Simulation summary

| formula | space group | case | theory | remark | result | measured |
|---|---|---|---|---|---|---|
| Ga1 Pb1 Pt4 Y2 | P312, trigonal | - | SevenNet-l3i5 (machine-learned potential) | - | bulk modulus 110 GPa | - |
| C1 N1 Ti4 | Cmmm, orthorhombic | at the lattice parameters of Hf4CN | hybrid DFT (HSE06) | - | density of states within about 0.2 eV of the Fermi level 0.458 states/eV per atom | - |
| C5 Ta1 V4 | I4/m, tetragonal | - | MS0 | - | calculated band gap 0.0 eV | - |
| silver(III) oxide | Fdd2, orthorhombic | (100) in-plane biaxial strain of +1% | MACE-MPA-0 (machine-learned potential) | - | volume 14 Å³/atom | unstrained Ag2O3 (Fdd2): volume = 12.36 Å³/atom (diffraction) |
| Ag1 Al1 Cd2 Se4 | P1, triclinic | P1 ordered phase, 54% dissimilar pairs | PET-OMat-S (machine-learned potential) | - | formation energy -0.6 eV/atom | - |
| Ag1 Co1 Cu6 | P2/m, monoclinic | - | DFT (PBEsol) | - | volume 12 Å³/atom | - |
| In1 Mn2 O6 Ta1 | R3, rhombohedral | - | hybrid DFT (HSE06) | - | formation energy -2.2 eV/atom | - |
| Ag1 Au5 Hg1 Pd2 | P1, triclinic | - | DFT (r2SCAN) | - | lattice constant a 4.072 Å; lattice constant b 5.027 Å; lattice constant c 8.704 Å; density 16.09 g/cm³; mean distance to the nearest neighbour 2.848 Å | - |
| TiMo2S8 | P-3m1 | at 2 GPa | LMBJ | - | calculated smallest direct gap 0.334 eV | - |
| Al1 Hf2 N5 Ti1 W1 | Imm2, orthorhombic | at the lattice parameters of CrWTiHf2N5 | DFT (PBEsol) | - | density of states within about 0.2 eV of the Fermi level 0.399 states/eV per atom | - |
| Rh1 S1 Sb1 | Pmn21, orthorhombic | uniaxial strain ∥ [100]: +1.5%, transverse dimensions constant | MS-PBEl | - | calculated smallest direct gap 1.027 eV | - |
| S2 Sc2 Se1 | Immm, orthorhombic | - | PET-MAD-S 1.6 (machine-learned potential) | - | lowest optical phonon at the zone centre (negative if imaginary) 71.08 cm⁻¹ | - |
| Al5 As1 P2 Sb2 | R3m, rhombohedral | R3m ordered phase, 29% dissimilar pairs | DFT (r2SCAN) | - | volume 24 Å³/atom | - |
| Cl6 Cs1 Hg1 Sc1 | P312, trigonal | - | DFT (PBEsol) | - | volume 33 Å³/atom | - |
| Lu1 Nb1 S4 | C2/c, monoclinic | - | DFT (r2SCAN) | - | electron effective mass 0.40 m_e | - |
| Cd1 O4 Rb2 Ti1 | I-4, tetragonal | - | MACE-MPA-0 (machine-learned potential) | without LO-TO splitting | highest zone-center phonon 711 cm-1 | - |